Q: What does PBEsol give for RbZn5 (P6/mmm)?
A: The cell volume per atom is 19.5 Å^3/atom.

Task: estimate the r2SCAN+SOC result for B5P3Sb2 (R3m).
Answer: cell volume per atom 14.2 Å^3/atom

Task: estimate the PBEsol+D3 result for CuAuCs4As2 (C2/m) (P = 6 GPa).
Answer: cell volume per atom 27.1 Å^3/atom

Q: What does PBEsol give for Sc2HgSe2Te2 (C2) ((001) plane strained biaxially by +1.5%)?
A: The cell volume per atom is 32.1 Å^3/atom.

Task: estimate the PET-MAD-S 1.6 (machine-learned potential) result for TaNbBi2 (Pmm2).
Answer: cell volume per atom 22.9 Å^3/atom

Task: estimate the r2SCAN result for WNbMoAl (P4mm).
Answer: cell volume per atom 16.2 Å^3/atom

Task: estimate the HSE06 result for Mg2CdZnTe4 (I-42m).
Answer: cell volume per atom 32.9 Å^3/atom

Q: What does r2SCAN give for In2Au2MgNa (P-3m1)?
A: The cell volume per atom is 21.0 Å^3/atom.

Q: What does PET-OMAD-S (machine-learned potential) give for Ca2Rh3Sb (R-3m)?
A: The cell volume per atom is 18.6 Å^3/atom.

Q: What does HSE06 give for SrCaMg4Si2Sn2 (Amm2)?
A: The cell volume per atom is 24.7 Å^3/atom.

Task: estimate the r2SCAN result for La2NiAs2 (I4/mmm).
Answer: cell volume per atom 26.7 Å^3/atom

Task: estimate the r2SCAN result for CuBiS2 (Pnma).
Answer: cell volume per atom 22.0 Å^3/atom
In experiments on CuBiS2 (Pnma), the volume is 21.81 Å³/atom (diffraction).

Q: What does r2SCAN give for Cd2MgPClI2 (Pm)?
A: The cell volume per atom is 33.6 Å^3/atom.

Q: What does r2SCAN give for chalcopyrite zinc germanium diphosphide (I-42d) ((001) plane strained biaxially by +3.6%)?
A: The cell volume per atom is 20.6 Å^3/atom.
In experiments on unstrained ZnGeP2 (I-42d), the volume is 20.05 Å³/atom (diffraction).

Q: What does HSE06 give for PbAgCl3 (Pm)?
A: The cell volume per atom is 33.8 Å^3/atom.

Task: estimate the PBEsol result for Al6CuLa (P4/mmm).
Answer: cell volume per atom 18.9 Å^3/atom